crystal & space group & case & functional & result & observed \\
\hline
Ir-Pd-Cu compound Ir₃Pd₂Cu & P3̄m1, No. 164 & at p = 3 GPa & r²SCAN & lattice constant a 2.714 Å; lattice constant c 13.10 Å; density 16.96 g/cm³; mean distance to the nearest neighbour 2.658 Å; mean distance from the Ir site to its 12 nearest neighbours 2.701 Å & - \\
Ga3Se2S & P3m1 & at 3 GPa & r2SCAN+D3(BJ) & lattice constant a 3.645 Å; lattice constant c 22.69 Å; density 5.079 g/cm³; mean distance to the nearest neighbour 2.385 Å; mean distance from the Ga site to its 4 nearest neighbours 2.393 Å & - \\
Ge₃SeTe₂ & Pmmn, No. 59 & ε_[100] = +2.4%, uniaxial & r²SCAN & lattice constant a 4.256 Å; lattice constant b 12.33 Å; lattice constant c 6.028 Å; density 5.798 g/cm³; mean distance to the nearest neighbour 2.728 Å; mean transverse strain -0.160 % & - \\
C₃H₁₂GaN & R3m, No. 160 & at p = 8 GPa & HSE06+D3 & lattice constant a 8.226 Å; lattice constant c 5.905 Å; density 1.898 g/cm³; mean distance to the nearest neighbour 1.213 Å; shortest distance from H to its first shell of neighbours 1.086 Å; longest distance from H to its first shell of neighbours 1.531 Å & C3H12GaN (R3m) at ambient pressure: a = 9.297, c = 6.665 Å (150 K, diffraction) \\
Cs₂N₃Br & P4/mbm, No. 127 & - & r²SCAN & lattice constant a 6.353 Å; lattice constant c 8.274 Å; density 3.856 g/cm³; mean distance to the nearest neighbour 2.304 Å & - \\
tetragonal CaTiO₃ perovskite & - & ε_[110] = +1.5%, uniaxial & HSE06 & lattice constant a 5.393 Å; lattice constant c 7.714 Å; density 4.026 g/cm³; mean distance to the nearest neighbour 2.039 Å; shortest distance from Ca to its first shell of neighbours 2.435 Å; longest distance from Ca to its first shell of neighbours 2.696 Å & unstrained CaTiO3 (Pnma): density = 4 g/cm³; unstrained CaTiO3 (tetragonal I4/mcm): a = 5.498, c = 7.783 Å (high-temperature phase, above 1498 K transition) \\
La₄GeSi₃ & Pmm2, No. 25 & -0.75% (001) biaxial strain & r²SCAN & lattice constant a 3.995 Å; lattice constant b 4.576 Å; lattice constant c 11.35 Å; density 5.705 g/cm³; mean distance to the nearest neighbour 2.845 Å; shortest distance from La to its first shell of neighbours 3.139 Å & - \\
V-Au compound VAu₂ & Cmcm, No. 63 & +2.4% (010) biaxial strain & PBEsol & lattice constant a 8.619 Å; lattice constant b 4.707 Å; lattice constant c 4.893 Å; density 14.88 g/cm³; mean distance to the nearest neighbour 2.736 Å; shortest distance from Au to its first shell of neighbours 2.736 Å & VAu2 (Cmcm): a = 8.482, b = 4.81, c = 4.684 Å (diffraction, on the paper's own axes) \\
Y2FeCoGe4 & C2 & +1.5% biaxial strain in the (001) plane & r²SCAN & lattice constant a 9.377 Å; lattice constant b 16.72 Å; lattice constant c 5.763 Å; density 6.771 g/cm³; mean distance to the nearest neighbour 2.489 Å; shortest distance from Fe to its first shell of neighbours 2.255 Å & - \\
tantalum niobium oxide Ta₃NbO₁₀ & P1, No. 1 & ε_[100] = -3%, uniaxial & r²SCAN & lattice constant a 4.730 Å; lattice constant b 5.610 Å; lattice constant c 6.875 Å; density 7.948 g/cm³; mean distance to the nearest neighbour 1.886 Å; shortest distance from O to its first shell of neighbours 1.813 Å & - \\
HfZrTi2Nb4Ge4 & Amm2 & at 4 GPa & r²SCAN & lattice constant a 5.343 Å; lattice constant b 5.353 Å; lattice constant c 14.51 Å; density 8.226 g/cm³; mean distance to the nearest neighbour 2.673 Å; shortest distance from Zr to its first shell of neighbours 2.662 Å & - \\
Zr₂TiPd₂Ni₂As₄ & Pm, No. 6 & -3% (001) biaxial strain & r²SCAN & lattice constant a 6.266 Å; lattice constant b 3.722 Å; lattice constant c 7.566 Å; density 8.096 g/cm³; mean distance to the nearest neighbour 2.458 Å; shortest distance from Ni to its first shell of neighbours 2.334 Å & - \\